DFT-LDA predicts that RbAsF6 (R-3) has a calculated band gap of 5.5 eV.
HSE06@PBE gives triclinic Be$_4$Se$_3$S$_5$ (P1) a calculated band gap of 1.6 eV.
PW91 gives orthorhombic GeSiO$_4$ (Cmmm) a calculated band gap of 3.1 eV.
DFT (PBE) predicts that Ge3Si3N8 (P-6) has a calculated band gap of 3.0 eV.
WC gives In3AlP4 (P-43m) (+1.2% biaxial strain in the (001) plane) a calculated band gap of 1.0 eV. As measured, In3AlP4 (alloy, P63mc) has a band gap of 2.05 eV (nanostructure, 300 K, cathodoluminescence).
PBE0 predicts that LaSc3N4 (Cmmm) (on the lattice of YSc3N4) has a calculated band gap of 1.1 eV.
HSEsol predicts that tetragonal Pb$_2$SSe (P4/mmm) has a calculated band gap of 0.7 eV. In experiments on PbS0.5Se0.5 (alloy, Fm-3m), the band gap is 0.33 eV (300 K).
HSE06 hybrid DFT gives Bi2ScAlO6 (P4/mmm) a calculated band gap of 1.9 eV.
RPBE gives a 2D form of PbMgO$_2$ (-1.5% equibiaxial in-plane strain) a calculated band gap of 2.5 eV.
DFT (PBEsol) gives monoclinic HfTi$_2$O$_5$ (Cm) (under biaxial strain of +1.2% in the (001) plane) a calculated band gap of 0.0 eV.
r2SCAN meta-GGA gives trigonal InSc$_4$BN$_6$ (P3m1) a calculated band gap of 1.1 eV.
PBE+D3(BJ) predicts that monoclinic W$_3$TaS$_2$Se$_6$ (Pm) (ε_[001] = +0.75%, uniaxial) has a calculated band gap of 0.0 eV.